Computed values

At the WC level, ilmenite-type CuVO3 (R-3) (remark: doubtful: it includes the strain energy of another functional's geometry) shows an energy of formation of -1.7 eV/atom.

According to r2SCAN+D3(BJ), Sc4Ga7Si (Cm) has a volume of 18 Å³/atom.

According to DFT-PBEsol, AgAl7 (Fmmm, orthorhombic) has an electron-phonon coupling constant λ of 0.491 and an electrons' mean free path at 300 K of 12.50 nm.

According to DFT-r2SCAN, PbCu2O2 (I4_1/amd, tetragonal) has a mean electron mass of 0.37 m_e.

At the DFT-PBEsol level, Ag3PS4 (I-42m, tetragonal) shows a volume of 21 Å³/atom. When Ag3PS4 (Pmn21) is measured, the volume is 21.32 Å³/atom (diffraction).

According to B1WC, SeO2 (P212121) has a calculated band gap of 4.7 eV.

According to DFT-PBEsol, CsSrP (R-3m, rhombohedral) (remark: without LO-TO splitting) has a top optical phonon of 224 cm-1.

According to OFR2, Al4P3As (P-4m2) (-1.6% uniaxial strain along [100]) has a volume of 21 Å³/atom.

According to PET-OMat-S (machine-learned potential), CsNaCdS2 (I-4m2) has a lowest optical phonon at the zone centre (negative if imaginary) of 30.23 cm⁻¹, a mean lattice thermal conductivity at 300 K of 0.761 W/(m K), a lattice thermal conductivity across the c axis at 300 K of 0.989 W/(m K), a lattice thermal conductivity along the c axis at 300 K of 0.306 W/(m K) and a mean lattice thermal conductivity at 300 K with a single isotope of each element of 0.764 W/(m K).

According to DFT-PBEsol, GaAl2PAs2 (Immm, orthorhombic) has an elastic Debye temperature of 351.9 K.

At the PET-OMat-S (machine-learned potential) level, InAl3BN5 (R3m) shows an energy of formation of -0.8 eV/atom.

According to DFT-r2SCAN, MnNi (Pmmn, orthorhombic) has a volume of 10 Å³/atom. As measured, MnNi (P4/mmm) has a volume of 11.89 Å³/atom (diffraction).

At the PBEsol+SOC level, PtCo2Cu3 (P-6m2) shows a calculated band gap of 0.0 eV.

At the DFT-r2SCAN level, RaPdO3 (P6_3mc, hexagonal) shows a volume of 16 Å³/atom.

At the evGW0@r2SCAN level, K4IClBr2 (I-4, tetragonal) (+2.25% biaxial strain in (001), no Poisson relaxation) shows a calculated band gap of 7.1 eV.

At the HSEsol level, Rb3Na2I5 (Immm, orthorhombic) shows a calculated band gap of 4.2 eV.

According to r2SCAN+rVV10, Ru3Zn (P-6m2) has a density of states within about 0.2 eV of the Fermi level of 0.555 states/eV per atom and a mean Fermi velocity of 5.252 10⁵ m/s.

At the DFT-HSE06 level, VWIr2 (Cmmm) shows a density of states within about 0.2 eV of the Fermi level of 0.547 states/eV per atom, a mean Fermi velocity of 6.208 10⁵ m/s, a shear modulus (Hill average) of 181.1 GPa, a Young's modulus (Hill average) of 462.0 GPa, a Poisson's ratio (Hill average) of 0.276 and a longitudinal speed of sound in a polycrystal of 5.674 km/s.

At the MACE-MPA-0 (machine-learned potential) level, Sc2HfAlC (P4/mmm, tetragonal) shows a lowest optical phonon at the zone centre (negative if imaginary) of 116.8 cm⁻¹.

According to DFT-PBEsol, SnPb3CGe3 (P3m1, trigonal) has a lowest optical phonon at the zone centre (negative if imaginary) of 20.61 cm⁻¹.

At the BLYP+D3 level, F (R-3m) (at 1.5 GPa) shows a volume of 13 Å³/atom.

At the DFT-PBEsol level, Ta2Pd (Fmmm, orthorhombic) shows an energy of formation of -0.2 eV/atom.

According to MACE-MPA-0 (machine-learned potential), SrMg2Sb2O8 (R-3, rhombohedral) (remark: without LO-TO splitting) has a top optical phonon of 749 cm-1.

According to GW (G₀W₀@HSE06), MgBe2ZnS4 (P-42m, tetragonal) (biaxially strained by +1% in the (001) plane) has a calculated smallest direct gap of 4.970 eV.